When the mercury cadmium indium selenide HgCd3In8Se16 [No. 81] is calculated with r2SCAN+rVV10, the magnetization M is 0.00 μB/atom. When zircon-type ScVO4 is calculated with r2SCAN+rVV10, the volume is 11.6 Å³/atom. In the lab, ScVO4 (I41/amd) shows a volume of 11.72 Å³/atom (diffraction).